Simulation summary

copper aluminum tungsten nitride (CuAlW2N4) (Pnnm) was studied in r²SCAN, where its incompressibility equals 302 GPa.
Within r²SCAN, La10Co7Ga3 intermetallic (Pmc2_1) is found to have an incompressibility of 49 GPa.
ZrRu2O6 (Pmn21) was studied in r²SCAN, where its highest magnetic moment on any atom equals 1.00 μ_B, its μ0M equals 0.00 T and its absolute spin polarisation at the Fermi level equals 0.00 %.
C4P2F12 (P-1) was studied in r²SCAN+rVV10, where its shear modulus of elasticity equals 6 GPa and its Young's modulus E equals 15 GPa.
Within r²SCAN, titanium tin silicide (Ti5Sn2Si) (I4/mcm) is found to have a crystallographic density Dx of 6.01 g/cc, a ΔE vs. competing phases of -23 meV per atom, a cohesive energy of 4.88 eV per atom and a density of states at the Fermi energy of 0.66 per eV per atom.
AlVO4 (P-1) was studied in r²SCAN, where its enthalpy of formation equals -2.80 eV per atom.
Within r²SCAN, Ni3Pd6Te (C2/m) is found to have an enthalpy of formation of -0.06 eV per atom.
Within r²SCAN, A15 Nb3Ge (ISPIN = 1) is found to have a cell volume per atom of 17.1 Å³ per atom. Experimentally, Nb3Ge (Pm-3n) has a volume of 17.25 Å³/atom (diffraction).
actinium nickel oxide (AcNiO2) (P4/mmm) was studied in r²SCAN, where its calculated bandgap energy equals 0.00 eV.
copper chromium selenide (Cu4CrSe5) (R3m) was studied in r²SCAN+rVV10 (remark: the magnetic order is undecided), where its net spin moment equals 0.26 μB per atom.
Within r²SCAN+U+rVV10, copper zinc oxide (Cu6ZnO4) (I222) is found to have a calculated bandgap energy of 1.06 eV.
Within r²SCAN+U, calcium bismuth gallium oxide (CaBiGaO4) (P2_1/c) (ISPIN = 1) is found to have a cell volume per atom of 15.2 Å³ per atom.
CaCoCrWSe6 (P3m1) was studied in r²SCAN, where its crystallographic density Dx equals 6.31 g/cc, its ΔE vs. competing phases equals 199 meV per atom and its cohesive energy equals 4.09 eV per atom.
Within r²SCAN, cesium europium oxide (Cs2EuO2) (P-1) is found to have a net spin moment of 1.30 μB per atom.
Within r²SCAN+rVV10, Cd5TeSe4 (Imm2) is found to have an enthalpy of formation of -0.68 eV per atom.
Within r²SCAN, gold molybdenum nitride (AuMoN) (P4mm) is found to have a cell volume per atom of 13.6 Å³ per atom.
copper gallium oxide (Cu3GaO6) (P2_1/c) was studied in r²SCAN, where its highest magnetic moment on any atom equals 0.89 μ_B and its μ0M equals 0.00 T.
manganese molybdenum nitride (Mn3MoN4) (Pmn2_1) was studied in r²SCAN, where its highest magnetic moment on any atom equals 3.68 μ_B, its μ0M equals 0.00 T and its E(lowest non-FM order) − E(FM) equals -284 meV per magnetic atom.
Within r²SCAN+rVV10, bismuth iridium vanadium telluride (Bi2IrVTe6) (C2/m) is found to have a cell volume per atom of 28.5 Å³ per atom.
Within r²SCAN, Cs2CoO3 (Cmce) is found to have a net spin moment of 0.00 μB per atom.
CuMgGe3N5 (C2) was studied in r²SCAN, where its cell volume per atom equals 11.3 Å³ per atom.
thorium carbide (ThC) (P6_3/mmc) was studied in r²SCAN, where its cell volume per atom equals 18.6 Å³ per atom. As measured, ThC (Fm-3m) has a volume of 24.46 Å³/atom (diffraction).
Within r²SCAN+U, Ca2YCuOs4O14 (C2) is found to have a cell volume per atom of 11.9 Å³ per atom.
MnFeB (Fddd) was studied in r²SCAN, where its enthalpy of formation equals -0.21 eV per atom.
Within r²SCAN+rVV10, GaMoSbSe5 (P-3) is found to have a cell volume per atom of 24.4 Å³ per atom.
CsRb2AuPb3Sn (Pmn2_1) was studied in r²SCAN+rVV10, where its enthalpy of formation equals -0.36 eV per atom.
strontium copper oxide (SrCu4O3) (I4_1/amd) was studied in r²SCAN, where its net spin moment equals 0.00 μB per atom.
Pt2CuHg2 intermetallic (I4/mmm) was studied in r²SCAN, where its enthalpy of formation equals -0.01 eV per atom.
Within r²SCAN, molybdenum germanide (Mo9Ge) (P-1) is found to have an enthalpy of formation of 0.00 eV per atom.
Within r²SCAN, HfAl4GeSb (Pmm2) is found to have an enthalpy of formation of -0.13 eV per atom.
Within r²SCAN, InGe2As (I-42d) is found to have a net spin moment of 0.00 μB per atom.
Within r²SCAN, Sr2TiO3 (Immm) is found to have a highest magnetic moment on any atom of 0.25 μ_B, a μ0M of 0.00 T, an absolute spin polarisation at the Fermi level of 0.00 % and an E(lowest non-FM order) − E(FM) of -17 meV per magnetic atom.